First-principles data

Experiment gives unstrained CuSe (P63/mmc) a = 3.939, c = 17.25 Å (powder, X-ray diffraction). Experiment gives unstrained CuSe (klockmannite, P63/mmc) a density of 6.12 g/cm³ (calculated from X-ray cell). With PBEsol, we obtain for klockmannite CuSe (space group P6_3/mmc) (under biaxial strain of +1% in the (0001) plane) a lattice parameter along the a axis of 4.000 Å, a length of lattice vector c of 17.11 Å, a density of 5.989 g/cc, a mean nearest-neighbour distance of 2.366 Å, a smallest first-neighbour distance of copper of 2.309 Å and a longest Cu–neighbour distance in the first coordination sphere of 2.440 Å.
With PBEsol, we obtain for CoAuSn8 (space group C222) (ε_[100] = -1%, uniaxial) a lattice parameter along the a axis of 6.344 Å, a cell length b of 11.35 Å, a length of lattice vector c of 6.407 Å, a density of 8.678 g/cc, a mean nearest-neighbour distance of 2.682 Å and a smallest first-neighbour distance of tin of 2.653 Å.
With PBE, we obtain for HfZrMo4N6 (space group R3) a lattice parameter along the a axis of 5.076 Å, a length of lattice vector c of 17.34 Å, a density of 9.498 g/cc, a mean nearest-neighbour distance of 2.207 Å, a smallest first-neighbour distance of molybdenum of 2.193 Å and a longest Mo–neighbour distance in the first coordination sphere of 2.244 Å.
With PBEsol, we obtain for Sr2ZrTiO6 (space group P4/mmm) a lattice parameter along the a axis of 4.030 Å, a length of lattice vector c of 7.998 Å, a density of 5.246 g/cc, a mean nearest-neighbour distance of 2.134 Å and a shortest Ti nearest-neighbor distance of 1.912 Å.
With r2SCAN, we obtain for Na3In2CoO6 (space group C2/m) a lattice parameter along the a axis of 5.427 Å, a cell length b of 9.398 Å, a length of lattice vector c of 5.655 Å, a density of 5.511 g/cc, a mean nearest-neighbour distance of 2.104 Å and a lattice parameter β (conventional cell) of 108.6 °.
Calculations on WReSe4 (space group P-6m2) (at a pressure of 1 GPa) with PBE+D3(BJ) yield a lattice parameter along the a axis of 3.252 Å, a length of lattice vector c of 12.58 Å, a density of 9.886 g/cc, a mean nearest-neighbour distance of 2.528 Å, a smallest first-neighbour distance of rhenium of 2.524 Å and a longest Re–neighbour distance in the first coordination sphere of 2.524 Å.
In the lab, Sr2VO4 (I4/mmm) shows a = 3.834, c = 12.587 Å (K2NiF4 type, 200 K, neutron powder diffraction). Calculations on alpha-Sr2VO4 with PBEsol yield a lattice parameter along the a axis of 3.783 Å, a length of lattice vector c of 12.60 Å, a density of 5.347 g/cc and a mean nearest-neighbour distance of 2.085 Å.
In experiments on unstrained Nd2CuO4 (I4/mmm), a = 3.945, c = 12.171 Å (diffraction). In experiments on unstrained Nd2CuO4 (tetragonal, I4/mmm), the density is 7.3 g/cm³. Calculations on Nd2CuO4 (space group I4/mmm) (under biaxial strain of +0.75% in the (001) plane) with PBEsol yield a lattice parameter along the a axis of 3.921 Å, a length of lattice vector c of 11.70 Å, a density of 7.684 g/cc, a mean nearest-neighbour distance of 2.157 Å, a smallest first-neighbour distance of neodymium of 2.304 Å and a longest Nd–neighbour distance in the first coordination sphere of 2.603 Å.
In experiments on YScO3 (perovskite, Pnma), the density is 4.931 g/cm³ (from unit-cell volume). With r2SCAN, we obtain for YScO3 (space group P3m1) a lattice parameter along the a axis of 3.530 Å, a length of lattice vector c of 5.727 Å, a density of 4.886 g/cc and a mean nearest-neighbour distance of 2.167 Å.
Calculations on PdCoNi6 (space group R-3m) (at a pressure of 10 GPa) with PBEsol yield a lattice parameter along the a axis of 3.912 Å, a length of lattice vector c of 19.23 Å, a density of 10.12 g/cc, a mean nearest-neighbour distance of 2.340 Å, a smallest first-neighbour distance of nickel of 2.307 Å and a longest Ni–neighbour distance in the first coordination sphere of 2.885 Å.
Calculations on HoFe4Si6 (space group I-42m) with PBE yield a lattice parameter along the a axis of 6.033 Å and a length of lattice vector c of 8.393 Å.
With PBE, we obtain for Co7Ga6Ge2 (space group Fd-3m) a lattice parameter along the a axis of 11.48 Å.
With PBE, we obtain for CdHgBeTe3 (space group P3m1) (+1.5% uniaxial strain along [1-100]) a lattice parameter along the a axis of 4.497 Å, a length of lattice vector c of 11.00 Å, a density of 6.139 g/cc, a mean nearest-neighbour distance of 2.656 Å, a smallest first-neighbour distance of tellurium of 2.423 Å and a longest Te–neighbour distance in the first coordination sphere of 2.839 Å.
When unstrained GeSSe (α) is measured, the density is 4 g/cm³. With PBE+D3(BJ), we obtain for GeSSe (space group P3m1) (ε_[1-100] = +0.5%, uniaxial) a lattice parameter along the a axis of 3.524 Å, a length of lattice vector c of 5.837 Å, a density of 4.873 g/cc, a mean nearest-neighbour distance of 2.480 Å, a smallest first-neighbour distance of germanium of 2.453 Å and a longest Ge–neighbour distance in the first coordination sphere of 2.540 Å.
With PBE, we obtain for Co2NiSi6 (space group I4/mmm) (+2% uniaxial strain along [110]) a lattice parameter along the a axis of 3.823 Å, a length of lattice vector c of 16.02 Å, a density of 4.897 g/cc, a mean nearest-neighbour distance of 2.318 Å, a smallest first-neighbour distance of silicon of 2.306 Å and a longest Si–neighbour distance in the first coordination sphere of 2.349 Å.
With PBE+D3(BJ), we obtain for MoSeTe (space group P-6m2) (under biaxial strain of -0.75% in the (0001) plane) a lattice parameter along the a axis of 3.358 Å, a length of lattice vector c of 13.25 Å, a density of 7.764 g/cc, a mean nearest-neighbour distance of 2.621 Å, a smallest first-neighbour distance of selenium of 2.545 Å and a longest Se–neighbour distance in the first coordination sphere of 2.545 Å.
Calculations on CdSnZn2O4 (space group Imm2) (at 5 GPa) with PBE+D3(BJ) yield a lattice parameter along the a axis of 5.598 Å, a cell length b of 5.629 Å, a length of lattice vector c of 7.022 Å, a density of 6.392 g/cc, a mean nearest-neighbour distance of 2.067 Å and a smallest first-neighbour distance of oxygen of 2.014 Å.
Calculations on In2AlP3 (space group P3m1) (-0.8% uniaxial strain along [0001]) with PBE yield a lattice parameter along the a axis of 4.107 Å, a length of lattice vector c of 9.976 Å, a density of 3.983 g/cc, a mean nearest-neighbour distance of 2.468 Å, a smallest first-neighbour distance of indium of 2.536 Å and a longest In–neighbour distance in the first coordination sphere of 2.573 Å.
Calculations on Sr2HfZrO6 (space group P4/mmm) (at 5 GPa) with PBEsol yield a lattice parameter along the a axis of 4.077 Å, a length of lattice vector c of 8.155 Å, a density of 6.628 g/cc, a mean nearest-neighbour distance of 2.202 Å, a smallest first-neighbour distance of hafnium of 2.026 Å and a longest Hf–neighbour distance in the first coordination sphere of 2.038 Å.
With PBE, we obtain for Sn2CTe6 (space group C222) (at a pressure of 2 GPa) a lattice parameter along the a axis of 6.617 Å, a cell length b of 14.29 Å, a length of lattice vector c of 7.735 Å, a density of 4.610 g/cc, a mean nearest-neighbour distance of 2.466 Å and a smallest first-neighbour distance of tellurium of 2.193 Å.
In experiments on K2SnCl6 (P4/mnc), a = 7.058, c = 9.978 Å (diffraction). In experiments on K2SnCl6 (cubic, Fm-3m), the density is 2.71 g/cm³. Calculations on tetragonal K2SnCl6 with PBE yield a lattice parameter along the a axis of 7.201 Å, a length of lattice vector c of 10.53 Å, a density of 2.490 g/cc, a mean nearest-neighbour distance of 2.664 Å, a smallest first-neighbour distance of tin of 2.473 Å and a longest Sn–neighbour distance in the first coordination sphere of 2.479 Å.
In experiments on Pb2O3 (P21/c), the density is 10.05 g/cm³ (298 K). Calculations on Pb2O3 (space group P21/c) with PBEsol yield a lattice parameter along the a axis of 7.557 Å, a cell length b of 5.651 Å, a length of lattice vector c of 7.807 Å, a density of 10.00 g/cc, a mean nearest-neighbour distance of 2.183 Å and a lattice parameter β (conventional cell) of 112.9 °.
Experiment gives LuPO4 (I41/amd) a = 6.783, c = 5.947 Å (diffraction) and a density of 6.53 g/cm³. Calculations on zircon-type LuPO4 with PBEsol yield a lattice parameter along the a axis of 6.795 Å, a length of lattice vector c of 5.952 Å, a density of 6.524 g/cc and a mean nearest-neighbour distance of 1.665 Å.
With PBEsol, we obtain for AlB2N3 (space group P3m1) a lattice parameter along the a axis of 2.740 Å, a length of lattice vector c of 13.62 Å, a density of 3.398 g/cc and a mean nearest-neighbour distance of 1.597 Å.
With PBE, we obtain for Ge3Si2C7 (space group Cm) (-1.2% biaxial strain in the (100) plane) a lattice parameter along the a axis of 18.49 Å, a cell length b of 2.830 Å, a length of lattice vector c of 5.021 Å, a density of 4.562 g/cc, a mean nearest-neighbour distance of 1.728 Å and a smallest first-neighbour distance of germanium of 1.935 Å.
Calculations on Ba2InNbO6 (space group P4/mmm) (at 6 GPa) with PBE yield a lattice parameter along the a axis of 4.129 Å, a length of lattice vector c of 8.388 Å, a density of 6.714 g/cc and a mean nearest-neighbour distance of 2.179 Å.
With PBEsol, we obtain for TaNbN2 (space group P-6) (ε_[0001] = +3%, uniaxial) a lattice parameter along the a axis of 5.150 Å, a length of lattice vector c of 5.953 Å, a density of 11.00 g/cc, a mean nearest-neighbour distance of 2.074 Å, a smallest first-neighbour distance of niobium of 2.175 Å and a longest Nb–neighbour distance in the first coordination sphere of 2.181 Å.
Calculations on TiSiO4 (space group F-43m) (at a pressure of 4 GPa) with PBEsol yield a lattice parameter along the a axis of 7.823 Å, a density of 1.941 g/cc, a mean nearest-neighbour distance of 1.638 Å, a smallest first-neighbour distance of titanium of 1.777 Å, a longest Ti–neighbour distance in the first coordination sphere of 1.777 Å and a volume change of -3.178 %.
Calculations on Ga2AlAsSb2 (space group Imm2) with PBE yield a lattice parameter along the a axis of 4.286 Å, a cell length b of 4.296 Å, a length of lattice vector c of 18.16 Å, a density of 4.816 g/cc and a mean nearest-neighbour distance of 2.604 Å.
When TaPt3 (Pmmn) is measured, a = 4.56, b = 5.538, c = 4.874 Å (diffraction, on the paper's own axes). Calculations on TaPt3 (space group Pmmn) with r2SCAN yield a lattice parameter along the a axis of 4.590 Å, a cell length b of 5.571 Å, a length of lattice vector c of 4.894 Å, a density of 20.33 g/cc, a mean nearest-neighbour distance of 2.779 Å and a smallest first-neighbour distance of platinum of 2.774 Å.
In the lab, Zn3P2O8 (monoclinic, C2/c) shows a density of 3.83 g/cm³. With PBEsol, we obtain for gamma-Zn3P2O8 a lattice parameter along the a axis of 5.050 Å, a cell length b of 8.419 Å, a length of lattice vector c of 8.695 Å, a density of 3.998 g/cc, a mean nearest-neighbour distance of 1.648 Å and a lattice parameter β (conventional cell) of 119.8 °.
With PBE+D3(BJ), we obtain for HgClI (space group P-4m2) a lattice parameter along the a axis of 4.343 Å, a length of lattice vector c of 10.78 Å, a density of 5.927 g/cc and a mean nearest-neighbour distance of 2.686 Å.